First-principles data

When MgHg2Cd2Te5 (R3m) is calculated with GGA-PBEsol, the V/N is 34.2 Å³ per atom. When monoclinic sodium metathioantimonite (NaSbS2) (C2/m, #12) (-1.5% biaxial strain in the (001) plane) is calculated with r²SCAN, the mean in-plane stress (negative in compression) is -1.511 GPa. When hexagonal NbCo3B2 (P6/mmm, #191) is calculated with HSE12s, the V/N is 9.5 Å³ per atom. Measurements on RhBiSe (P213) find a = 6.283 Å and a density of 10.47 g/cm³ (pyrite type, 298 K, ordered, X-ray density). We ran HSE on cubic RhBiSe (P2_13, #198) and found that its unit-cell edge length a is 6.292 Å, its density ρ is 10.42 g/cm3, its average nearest-neighbor distance is 2.588 Å, its shortest Se–neighbor distance in the first coordination shell is 2.542 Å and its longest Se bond length in the first coordination shell is 2.727 Å. We ran SevenNet-0 (machine-learned potential) on tetragonal Ti8Pt (I4/mmm, #139) (remark: doubtful: it relaxed to a cell whose proportions differ from the given one's by over 8%; without LO-TO splitting) and found that its highest-frequency Γ mode without LO–TO splitting is 197 1/cm. When La3LuNi4Sn2 (Amm2) is calculated with HSE, the DOS within ~0.2 eV of E_F is 0.434 states/eV per atom. We ran mBEEF on tetragonal NpNi2Si2 (I4/mmm, #139) (+0.75% biaxial strain in the (110) plane) and found that its DOS within ~0.4 eV of E_F is 0.963 states/eV per atom, its near-E_F spin polarization is -2.12 % and its maximum atom-resolved spin moment is 3.402 μB. We ran optB88-vdW on CuInBr4 (C2/m) and found that its modulus of rigidity (Hill average) is 9.49 GPa, its E_Hill is 24.92 GPa and its ν (Hill average) is 0.312. Experimentally, unstrained Ta2O5 (Amm2) has a band gap of 4.0 eV (powder, diffuse reflectance). When B-ditantalum pentoxide (C2/c, #15) (+2% biaxial strain in the (100) plane) is calculated with GW (G0W0 from HSE06), the calculated E_g^dir is 5.228 eV. When monoclinic Sr2As2O2S3 (C2/m, #12) is calculated with mBJ, the calculated band gap is 1.81 eV. When tetragonal BaAuZn2Ge (I4mm, #107) is calculated with GGA-PBEsol, the E_form is -0.47 eV per atom. When cubic Mo6SnPb (Pm-3, #200) is calculated with PET-OMAD-S (machine-learned potential), the bulk modulus K is 220 GPa.